Calculated properties

alpha-Mn2SiO4; LAK; formation energy: -2.50 eV per atom; vs experiment: formation enthalpy = -413.5 kcal/mol (tephroite, 298 K)
chalcopyrite ZnSiP2 [I-42d]; DFT-PBE; volume: 19.3 Å³ per atom
D03 Fe3Ga [Fm-3m, #225]; vdW-DF-cx; lattice constant a: 5.681 Å; vs experiment: a = 5.812 Å
η-TiNi3; revTPSS; isotropic shear modulus: 115 GPa; isotropic Young's modulus: 295 GPa; isotropic Poisson's ratio: 0.280; elastic constant C11: 388 GPa; elastic constant C12: 152 GPa; elastic constant C13: 126 GPa
EuSe2 [I4/mcm]; DFT-PBEsol; spin moment of Eu: 6.67 μB
TlSe-type TlS; revTPSS; volume: 25.9 Å³ per atom; vs experiment: volume = 25.76 Å³/atom (diffraction)
defect chalcopyrite ZnGa2Se4; DFT-PBE; lattice constant a: 5.629 Å; lattice constant c: 11.067 Å; vs experiment: a = 5.496, c = 10.99 Å (defect chalcopyrite, 298 K, structure uncertain)
antifluorite Mg2Ge; BLYP; electronic permittivity: 17.0; vs experiment: electronic permittivity = 13.9
tetragonal ThOTe [P4/nmm, #129], on the r2SCAN structure; mTASK (remark: it relaxed far from the starting structure); calculated band gap: 1.59 eV; vs experiment: optical gap = 1.45 eV (at an unstated temperature, by optical absorption, on a single crystal)
orthorhombic Ba2SmInTe5 [Cmc21, #36]; r²SCANh; lattice constant a: 4.588 Å; lattice constant b: 20.538 Å; lattice constant c: 14.340 Å; vs experiment: a = 4.535, b = 20.151, c = 14.086 Å (153 K, diffraction, on the paper's own axes)
double perovskite Ca3WO6; HSE06+D3; formation energy: -2.94 eV per atom; vs experiment: formation enthalpy = -3.04 eV/atom (298 K, thermochemical tables)
demicheleite-(Br) (BiSBr); revPBE+D3; calculated least direct gap: 2.03 eV; vs experiment: BiSBr (Pnma): smallest direct gap = 2.03 eV (film, photothermal deflection spectroscopy)
cubic DyNiSb [F-43m, #216]; r²SCANh; lattice constant a: 6.296 Å; vs experiment: a = 6.298 Å (MgAgAs type (half-Heusler))
spinel ZnGa2O4 [Fd-3m, #227]; HSE06+D3; lattice constant a: 8.281 Å; vs experiment: a = 8.37 Å (spinel)
alpha-NaVO3 [C2/c, #15]; revPBE+D3; formation energy: -2.22 eV per atom; vs experiment: formation enthalpy = -1145 kJ/mol (monoclinic, 298 K)
α-Na2B4O7; r²SCAN+D3; calculated band gap: 5.29 eV
T′-Nd2CuO4; hybrid DFT (HSE06); volume: 13.6 Å³ per atom; vs experiment: volume = 13.57 Å³/atom (293 K, diffraction)
tetragonal Zr2Ga [I4/mcm, #140]; DFT-PBE; formation energy: -0.47 eV per atom; vs experiment: formation enthalpy = -160.2 kJ/mol, or -0.5535 eV/atom (powder, high-temperature direct synthesis calorimetry)
rock-salt RbCl [Fm-3m, #225]; vdW-DF3-opt2; lattice constant a: 6.535 Å; vs experiment: a = 6.591 Å (NaCl type)
LBO (LiB3O5); SCAN; formation energy: -2.62 eV per atom; vs experiment: formation enthalpy = -1113.7 kcal/mol for Li2B6O10 (polycrystal, 298 K, solution calorimetry)
Tl2Hg3Se4 [C2/c]; revPBE+D3; lattice constant a: 11.856 Å; lattice constant b: 7.034 Å; lattice constant c: 13.090 Å; cell angle β: 116.52 degrees
monoclinic CrS; LAK; lattice constant a: 4.021 Å; lattice constant b: 5.964 Å; lattice constant c: 6.318 Å; cell angle β: 105.40 degrees
rock-salt LaSb [Fm-3m, #225]; LAK; formation energy: -1.36 eV per atom; vs experiment: formation enthalpy = -1.353 eV/atom (300 K, direct-reaction isoperibol calorimetry)
cubic CoSe2 [Pa-3, #205]; DFT (r2SCAN); cohesive energy: 3.59 eV per atom
Ni3P [I-4]; BEEF-vdW, with its ensemble's spread; formation energy: -0.41 eV per atom; vs experiment: formation enthalpy = -50.2 kcal/mol (298 K)
orthorhombic Rb2AgVS4 [Fddd, #70]; r²SCAN+D3; calculated least direct gap: 1.70 eV
cubic Heusler Ni2MnGa; r²SCAN0; formation energy: -0.49 eV per atom; vs experiment: formation enthalpy = -119.2 kJ/mol, or -0.3089 eV/atom (298 K, direct reaction calorimetry)
orthorhombic Cr3C2 [Pnma, #62]; HSE06+D3; formation energy: 0.21 eV per atom; vs experiment: formation enthalpy = -0.1822 eV/atom (298 K)
rhombohedral V2O3; DFT-PBE; lattice constant a: 4.894 Å; lattice constant c: 14.285 Å; vs experiment: a = 4.954, c = 13.989 Å (295 K, powder XRD)
tetragonal ZnTa2O6 [P42/mnm, #136]; HSE06+D3; formation energy: -2.62 eV per atom
orthorhombic CeRhAs [Pnma, #62]; DFT-PBEsol; elastic constant C33: 228 GPa; elastic constant C44: 42.8 GPa; elastic constant C66: 45.0 GPa
hexagonal BaMnO3 [P63mc, #186]; DFT-PBE; electronic permittivity: 5.68